- LiGa6Si (space group R-3m): HSE computed energy band gap 0.53 eV
- NaGaBiSb3 (space group #62): HSE computed direct gap E_g^dir 0.66 eV
- Zn4Ge3Se10 (space group #122): r2SCAN+rVV10 theoretical density 5.09 g/cc, energy relative to competing phases 9 meV/atom, energy of cohesion 3.24 eV atom⁻¹
- Mg2CdO3 (space group #164): r²SCAN ΔH_f -2.36 eV atom⁻¹
- orthorhombic SnS (space group #62): r²SCAN incompressibility 26 GPa [expt.: bulk modulus = 38.68 GPa (polycrystal, 97% dense, ultrasonic speeds)]
- Cu4Zn3Sn (space group #229), (321) facet: r²SCAN γ_surf 0.87 J m-2
- NaCaNb2O6 (space group #31): r²SCAN shear elastic modulus 93 GPa, E 234 GPa
- VGe (space group #62): r²SCAN slope of wavenumber versus pressure for the highest mode at the Brillouin zone centre 4.64 cm⁻¹ per GPa, Grüneisen constant of the highest-wavenumber vibration at the Brillouin zone centre 1.78, pressure coefficient of the highest-frequency Raman mode 4.64 cm⁻¹ per GPa, smallest zone-centre mode Grüneisen parameter γ_i (ω > 50 cm⁻¹) 0.82, bulk modulus under hydrostatic pressure 117 GPa, maximum phonon frequency ω_max at the Gamma point (no NAC) 306 cm^-1
- AcTa7O19 (space group P1), temperature: 300: Boltzmann equation in r2SCAN BTE-calculated mean phonon thermal conductivity κ_ph at 300 K using the r²SCAN functional 4.57 W/(m·K), lattice thermal conductivity along the least conductive direction at 300 K (r2SCAN) 1.77 W/(m·K), lattice thermal conductivity anisotropy κ_max/κ_min at 300 K (r2SCAN) 5.3, r2SCAN average phonon linewidth-to-frequency ratio at 300 K 2.6 %, coherence fraction κ_C/(κ_P + κ_C) at 300 K from r2SCAN BTE calculations 15.09 %
- gamma-SeO2: a fit to the RPA's screening (on r2SCAN's bands) range-separation parameter μ 1.34 Å⁻¹
- Tl2InGaTe4 (space group #125), temperature: 600, carriers: electrons, doping: 19: strained cells' stresses (r2SCAN+rVV10) longitudinal modulus M passed to AMSET 49 GPa
- CuScO3 (space group #62): r2SCAN+U+rVV10 with independent particles and r2SCAN+U+rVV10's gap polarization-dependent absorption edge shift 0.00 eV, electronic contribution to the relative permittivity at the independent-particle level 10.33
- KNa5V2O2S6 (space group #11): HSE average volume per atom 22.5 Å3/atom
- InTa7O19 (space group P-6c2): HSE computed energy band gap 3.69 eV
- monoclinic As2Se3 (space group #14): r2SCAN+rVV10 lattice contribution to the thermal conductivity along a at 300 K (Boltzmann transport, r2SCAN functional) 1.75 W/(m·K), r2SCAN lattice thermal conductivity κ_L in the b direction at 300 K from the phonon Boltzmann equation 0.69 W/(m·K), c-axis lattice thermal conductivity at 300 K from the Boltzmann transport equation with r2SCAN 3.19 W/(m·K), r2SCAN BTE mean free path Λ_50 at 50% thermal conductivity accumulation at 300 K 17.9 nm, average LTC at 300 K excluding isotope scattering, from r2SCAN Boltzmann transport calculations 1.93 W/(m·K), proportion of heat-carrying phonon scattering due to four-phonon interactions in an r2SCAN BTE calculation at 300 K 8.6 % [expt.: As2Se3 (phase not stated): thermal conductivity = 1.4 W/(m K) (polycrystal, 300 K, approximate value)]
- Li2NiGeO4 (space group #13): r²SCAN incompressibility 140 GPa
- CaTa2O6 (space group #162), gap: HSE06, wavelength: 589, thickness: 500: r2SCAN with independent particles and HSE06's gap, where absorption reaches 1 per μm (remark: by direct transitions alone, 0.05 eV above the indirect gap) E(α = 1 μm⁻¹) 5.91 eV
- Bi2Si2O7 (space group #14): r²SCAN average volume per atom 14.2 Å3/atom
- delafossite CuFeO2, temperature: 300: r2SCAN+U four-phonon scattering fraction for heat-carrying modes at 300 K from the Boltzmann transport equation with r2SCAN+U 18.5 %, mean free path at which the normalized cumulative κ_ph reaches 0.5 at 300 K in r²SCAN+U BTE calculations 78.1 nm
- WC-type MoC, spin-orbit: if heavy: r²SCAN phonon-limited resistivity at 300 K along the most conductive direction (r2SCAN, with any spin-orbit correction) 7.78 micro-ohm cm, resistivity anisotropy ρ_max/ρ_min (r2SCAN, with any spin-orbit correction) 1.30, phonon contribution to the resistivity at 77 K from Ziman's formula with the r2SCAN functional and any spin-orbit coupling (SOC) correction 0.33 micro-ohm cm, r2SCAN phonon-limited temperature coefficient of resistivity α at 300 K with any correction for spin-orbit coupling 0.543 % per K, r2SCAN Drude scattering time τ of electrons at 300 K, including any SOC correction 33.4 fs, unscreened free-carrier plasma energy (r2SCAN meta-GGA, any SOC correction included) 4.17 eV
- pyrochlore Cd2Nb2O7, gap: HSE06, wavelength: 589, thickness: 500: an independent-particle absorption spectrum (r2SCAN, shifted to HSE06's gap) computed offset of the absorption edge above E_g 0.51 eV, refractive index at 589 nm 2.36, birefringence Δn at 589 nm 0.000
- Ni3Sn-type Ti3In, (20-21) facet: GGA-PBEsol γ_surf 1.90 J m-2
- Pt2S3 (space group R-3m): r2SCAN+rVV10 shear elastic modulus 39 GPa, E 95 GPa
- MoO3 (space group #4): HSE computed direct gap E_g^dir 2.81 eV [expt.: MoO3 (orthorhombic alpha-MoO3, Pnma): smallest direct gap = 3.2 eV (nanostructure, diffuse reflectance spectroscopy)]
- Rb2CuAl3Te6 (space group #15), temperature: 300: r²SCAN c-axis lattice thermal conductivity at 300 K from the Boltzmann transport equation with r2SCAN 0.30 W/(m·K)
- HfTi2Nb4Mo (space group #12), (10-2) facet: r²SCAN electron work function 4.48 eV
- Cd4SiAs4 (space group #4), without spin polarization: r2SCAN+rVV10 theoretical density 5.90 g/cc, energy of cohesion 2.61 eV atom⁻¹
- Zr3N12Te4 (space group #125), without spin polarization: r²SCAN average volume per atom 13.9 Å3/atom
- Mg2TiB6 (space group #55), (231) facet: r²SCAN γ_surf 2.05 J m-2
- HgTaSe2 (space group #187): r2SCAN+rVV10 ΔH_f -0.68 eV atom⁻¹
- Cu3NiPd2O6 (space group Pmna), temperature: 300, mass of: Pd, mass: 60.0: Boltzmann equation in r2SCAN, with Pd's mass set to 60 (remark: without scattering by spins) r2SCAN Boltzmann-transport lattice thermal conductivity κ_lat at 300 K, averaged over x, y and z, with the mass of one element artificially changed 46.11 W/(m·K), maximum directional κ_L at 300 K from the r2SCAN phonon Boltzmann transport equation with one element's mass modified 51.33 W/(m·K), minimum over directions of the lattice thermal conductivity κ_l at 300 K from r2SCAN Boltzmann transport with mass substitution on one element 39.96 W/(m·K), lattice thermal conductivity anisotropy κ_max/κ_min at 300 K with one element's mass changed (BTE, r2SCAN) 1.28, orientationally averaged lattice thermal conductivity κ_l at 300 K with monoisotopic elements and mass substitution on one species (Peierls–Boltzmann equation, r2SCAN) 48.19 W/(m·K), κ_L along a at 300 K (BTE, r2SCAN, one element's mass modified) 47.05 W/(m·K)
- In2AsP (space group P-4m2): Boltzmann equation in r2SCAN+rVV10 coherence fraction κ_C/(κ_P + κ_C) at 300 K from r2SCAN BTE calculations 0.09 %, anisotropy factor κ_lat(max)/κ_lat(min) at T = 300 K from the BTE with the r2SCAN meta-GGA 1.07, lattice thermal conductivity along the least conductive direction at 300 K (BTE, r2SCAN) 36.00 W/(m·K), r2SCAN BTE mode-averaged phonon linewidth normalized by frequency at 300 K 0.82 %, BTE-calculated mean phonon thermal conductivity κ_ph at 300 K using the r²SCAN functional 37.78 W/(m·K)